{"compound": "In5P2As3", "space_group": "I-4m2", "method": "GFN1-xTB (tight binding)", "GH [GPa]": 17.90, "E_Hill [GPa]": 48.72, "elastic stiffness constant C11 [GPa]": 86.98, "elastic stiffness constant C12 [GPa]": 37.88, "elastic stiffness constant C13 [GPa]": 50.32, "elastic stiffness constant C33 [GPa]": 75.45}
{"compound": "cadmium beryllium selenide CdBeSe₂", "space_group": "Cm", "method": "mBEEF", "hole conductivity effective mass (directional harmonic mean) [m₀]": 0.416}
{"compound": "L12 PtNi3", "space_group": "Pm-3m", "system": "-2% biaxial strain in the (110) plane", "method": "MEAM (force field)", "atomic volume [Å3/atom]": 11.7}
{"compound": "cesium sodium antimonide CsNa₂Sb", "space_group": "Fm-3m", "method": "hybrid DFT (HSE06)", "enthalpy of formation [eV/atom]": -0.43}
{"compound": "LaTaN₂O", "space_group": "Ima2", "method": "MACE-MPA-0 (machine-learned potential)", "remark": "without LO-TO splitting", "highest-frequency Γ mode without LO–TO splitting [cm⁻¹]": 900}
{"compound": "HfMoSe₂Te₂", "space_group": "P-6m2", "system": "keeping the TiMoSe₂Te₂ lattice", "method": "rVV10", "mean nearest-neighbour distance [Å]": 2.742, "mean distance d_avg of the 6 nearest atoms from the Hf site [Å]": 2.877}
{"compound": "nickel zinc telluride NiZnTe", "space_group": "F-43m", "method": "PET-OMat-S (machine-learned potential)", "atomic volume [Å3/atom]": 18.1}
{"compound": "intermetallic TaNbPd₄", "space_group": "Pmmm", "method": "DFT (r2SCAN)", "N(E) within ~0.2 eV of EF [states/eV per atom]": 0.598, "free-carrier plasma energy averaged over all directions [eV]": 5.564, "mean ρ0 × λ over crystal directions [10⁻¹⁶ Ω m²]": 9.377}
{"compound": "PbSiP₂", "space_group": "I-42d", "method": "DFT (LDA)", "N(E) within ~0.2 eV of EF [states/eV per atom]": 0.027}
{"compound": "SrSbPO₆", "space_group": "P312", "method": "SevenNet-0 (machine-learned potential)", "GH [GPa]": 50.05, "E_Hill [GPa]": 129.8, "elastic stiffness constant C11 [GPa]": 241.0, "elastic stiffness constant C12 [GPa]": 113.9, "elastic stiffness constant C13 [GPa]": 52.20, "elastic stiffness constant C33 [GPa]": 122.2}
{"compound": "Cu₂CdTiS₂Se₂", "space_group": "Fmm2", "method": "DFT (LDA)", "electron effective mass m* [m₀]": 0.80}
{"compound": "1T-HfS₂", "system": "+1.2% [1-100]/[11-20] shear strain", "method": "r2SCAN+D3(BJ)", "mean nearest-neighbour distance [Å]": 2.529, "shortest center-to-vertex distance in the Hf coordination polyhedron [Å]": 2.529, "maximum first-shell Hf–neighbour separation r_max [Å]": 2.539}
{"compound": "nickel telluride NiTe₂", "space_group": "Pa-3", "method": "hybrid DFT (HSE06)", "calculated energy band gap [eV]": 0.00, "lab value": "NiTe2 (P-3m1): band gap = 0 eV (a metal, no gap)"}
{"compound": "barium calcium iron oxide Ba₃CaFe₂O₉", "space_group": "P-3m1", "method": "vdW-DF-cx+U", "remark": "not the ground state", "largest local magnetic moment (spin contribution) [μB]": 2.876}
{"compound": "tantalum tungsten vanadium carbide Ta₂WVC₄", "space_group": "Pmm2", "method": "SevenNet-l3i5 (machine-learned potential)", "enthalpy of formation [eV/atom]": -0.21}
{"compound": "Ta2TiVC4", "space_group": "Pmm2", "method": "DFT (PBEsol)", "bulk modulus B [GPa]": 276}
{"compound": "Sr₂CdO₂Br₂", "space_group": "C2/m", "method": "DFT (PBEsol)", "Debye temperature ΘD from the average sound velocity [K]": 215.4}
{"compound": "rubidium potassium beryllium phosphide Rb₂K₂BeP₂", "space_group": "R3m", "method": "DFT (LDA)", "enthalpy of formation [eV/atom]": -0.39}
{"compound": "copper germanide Cu₃Ge", "space_group": "I4/mmm", "method": "DFT (PBEsol)", "electrical resistivity at 300 K [uOhm cm]": 7.3}
{"compound": "silver gallium telluride AgGa₅Te₈", "space_group": "P-42m", "method": "ωB97X", "calculated smallest direct gap [eV]": 5.197}
{"compound": "zincblende BeS", "method": "DFT (r2SCAN)", "lattice parameter a [Å]": 4.873, "density ρ [g cm⁻³]": 2.358, "mean nearest-neighbour distance [Å]": 2.110, "shortest center-to-vertex distance in the Be coordination polyhedron [Å]": 2.110, "maximum first-shell Be–neighbour separation r_max [Å]": 2.110, "lab value": "a = 4.865 Å (sphalerite, 298 K), density = 2.36 g/cm³ (ZnS type)"}
{"compound": "GaAl₂As₂Sb", "space_group": "Imm2", "system": "ε_biax = +3.6% in the (010) plane, all other strains zero", "method": "ωB97X", "calculated smallest direct gap [eV]": 5.254}
{"compound": "aluminum tin selenide Al₂SnSe", "space_group": "I-42d", "method": "DFT (r2SCAN)", "relative permittivity εr (electronic contribution, averaged over directions)": 11.13, "polarization-averaged long-wavelength refractive index": 3.336}
{"compound": "silver niobium oxide AgNbO₃", "space_group": "P4mm", "method": "DFT (LDA)", "enthalpy of formation [eV/atom]": -2.11}
{"compound": "zirconium sulfide ZrS₃", "space_group": "P2₁/m", "method": "HSE06+D3(BJ)", "lowest zone-center optical phonon frequency (negative if imaginary) [cm⁻¹]": 86.56}
{"compound": "CuAl₃P₂Te₂", "space_group": "P-4m2", "method": "PET-OMat-S+D3(BJ) (machine-learned potential)", "remark": "without LO-TO splitting", "highest-frequency Γ mode without LO–TO splitting [cm⁻¹]": 423}
{"compound": "SrAg2Se2", "space_group": "P-3m1", "method": "DFT (r2SCAN)", "enthalpy of formation [eV/atom]": -1.03}
{"compound": "titanium zirconium tin selenide TiZrSnSe₆", "space_group": "R3", "method": "rVV10", "remark": "without LO-TO splitting", "highest-frequency Γ mode without LO–TO splitting [cm⁻¹]": 242}
{"compound": "YZr2N3", "space_group": "P-3m1", "method": "DFT (PBEsol)", "lowest zone-center optical phonon frequency (negative if imaginary) [cm⁻¹]": 144.0, "phonon-limited basal-plane resistivity at 300 K [uOhm cm]": 14.84, "e-ph resistivity at 300 K (I ∥ c) [uOhm cm]": 16.99, "electron-phonon coupling strength λ": 0.549, "mean free path of electrons at 300 K [nm]": 7.509}
{"compound": "magnesium scandium boride MgSc₂B₆", "space_group": "P6/mmm", "method": "DFT (r2SCAN)", "phonon-limited basal-plane resistivity at 300 K [uOhm cm]": 23.97, "e-ph resistivity at 300 K (I ∥ c) [uOhm cm]": 7.462, "electron-phonon coupling strength λ": 0.299, "mean free path of electrons at 300 K [nm]": 13.91}
{"compound": "CaMn2P2", "space_group": "P-3m1", "system": "-1.5% uniaxial strain along [0001]", "method": "DFT (r2SCAN)", "lattice parameter a [Å]": 3.895, "c-axis length [Å]": 6.706, "density ρ [g cm⁻³]": 3.994, "mean nearest-neighbour distance [Å]": 2.436, "shortest center-to-vertex distance in the Mn coordination polyhedron [Å]": 2.319, "maximum first-shell Mn–neighbour separation r_max [Å]": 2.356, "lab value": "unstrained CaMn2P2 (P-3m1): a = 4.096, c = 6.848 Å (X-ray diffraction)"}
{"compound": "rubidium magnesium silver telluride RbMgAgTe₂", "space_group": "I-4m2", "system": "keeping the CsMgAgTe₂ lattice", "method": "hybrid DFT (HSE06)", "calculated energy band gap [eV]": 2.20}